Calculated properties

| compound | symmetry | case | functional | remark | formation energy [eV/atom] | expt. |
|---|---|---|---|---|---|---|
| PbHgSSe | P6̄m2, #187 | - | DFT-PBE | doubtful: it includes the strain energy of another functional's geometry | -0.3 | - |
| Ti3WAl8 | Amm2 | - | DFT-r2SCAN | - | -0.4 | - |
| ZrTaVSi6 | P2 | - | DFT-PBEsol | - | -0.6 | - |
| Ba₂InVO₆ | P4/mmm, #123 | - | DFT-r2SCAN | - | -2.7 | - |
| ThMn12-type Be₁₂Ti | - | - | PET-OMat-S (machine-learned potential) | - | -0.2 | - |
| NaI | Fm-3m | - | PET-OMAD-S (machine-learned potential) | doubtful: it includes the strain energy of another functional's geometry | -1.4 | formation enthalpy -1.491 eV/atom (compiled standard enthalpy) |
| HfTa₂NbN₄ | P3m1, #156 | - | rev-vdW-DF2 | doubtful: it includes the strain energy of another functional's geometry | -1.0 | - |
| AgInS₂ | P3m1, #156 | - | DFT-PBEsol | - | -0.3 | - |
| Sc₆YN₇ | R3̄m, #166 | - | DFT-PBEsol | - | -2.0 | - |
| Pb₆S₅Se | P6̄m2, #187 | - | PET-MAD-S 1.6 (machine-learned potential) | - | -0.6 | - |
| IrWO5 | Amm2 | - | DFT-PBEsol | - | -1.4 | - |
| Sb₂Te₃ | R3̄m, #166 | - | PBE+D3(BJ) | - | -0.1 | formation enthalpy -56.5 kJ/mol (rhombohedral, 298 K) |
| BiTe | F4̄3m, #216 | - | PET-OMat-S (machine-learned potential) | doubtful: it includes the strain energy of another functional's geometry | 0.2 | BiTe (P-3m1): formation enthalpy -0.1762 eV/atom (298 K, EMF of concentration cells) |
| ordered VGe₀.₂₅Si₁.₇₅ | C2, #5 | - | DFT-PBEsol | - | -0.5 | - |
| LuScTe2 | R-3m | - | SCAN | doubtful: it includes the strain energy of another functional's geometry | -1.2 | - |
| CsAgF2 | R-3m | - | revPBE | - | -1.9 | - |
| Sn₂Pb₃Si₃ | P3m1, #156 | - | DFT (LDA) | - | 0.3 | - |
| Ge2Nb3C3Sn2 | R3m | - | DFT-r2SCAN | doubtful: it includes the strain energy of another functional's geometry | 0.4 | - |
| Ga₅AlN₆ | Cm, #8 | - | DFT-PBE | doubtful: it includes the strain energy of another functional's geometry | -0.6 | - |
| Na₄NiPdAs₄ | C2/m, #12 | - | SCAN | doubtful: it includes the strain energy of another functional's geometry | -0.5 | - |
| ordered Hf₀.₅Ti₀.₅N | P3̄m1, #164 | - | SevenNet-0 (machine-learned potential) | - | -1.7 | - |
| ordered In₀.₅Al₀.₅N | Cm, #8 | - | optB88-vdW | doubtful: it includes the strain energy of another functional's geometry | -0.8 | - |
| K₄ZnSb₂ | C222₁, #20 | - | DFT-r2SCAN | - | -0.6 | - |
| Ru₉Rh | P6̄m2, #187 | - | DFT-r2SCAN | - | 0.0 | - |
| Pb3Si2C3 | P3m1 | - | DFT-PBE | doubtful: it includes the strain energy of another functional's geometry | 0.5 | - |
| ZnTe | Cmcm, #63 | - | MS2 | doubtful: it includes the strain energy of another functional's geometry | -0.1 | ZnTe (zincblende, F-43m): formation enthalpy -120.5 kJ/mol (298 K) |
| YAl₄N₅ | I4/mmm, #139 | - | DFT-PBEsol | - | -1.2 | - |
| ordered Sn₁.₅Ge₀.₅C | Cmc2₁, #36 | - | TPSS | doubtful: it includes the strain energy of another functional's geometry | 0.6 | - |
| Pb2FeTaO6 | Fm-3m | spins ferromagnetic | vdW-DF | doubtful: it includes the strain energy of another functional's geometry | -2.0 | - |
| BiScO₃ | Pm3̄m, #221 | - | MACE-MPA-0 (machine-learned potential) | - | -2.2 | - |
| IrNi₃Cu₂Al₄ | P3m1, #156 | - | DFT-r2SCAN | doubtful: it includes the strain energy of another functional's geometry | -0.4 | - |
| CaSc₂TiO₆ | Imm2, #44 | - | DFT-PBE | doubtful: it includes the strain energy of another functional's geometry | -3.2 | - |